Calculations on Ag2NbS8P2 in Pnma, No. 62 with DFT (PBEsol) yield a mean atomic volume of 20.6 Å3/atom. Measurements on it find a volume of 20.92 Å³/atom (diffraction).

With MACE-MPA-0 (a learned potential that was trained on PBE), at its own relaxed structure and not DFT's, we obtain for pyrite-type RuS2 in Pa-3 a mean atomic volume of 15.3 Å3/atom. As measured, it has a volume of 14.72 Å³/atom (diffraction).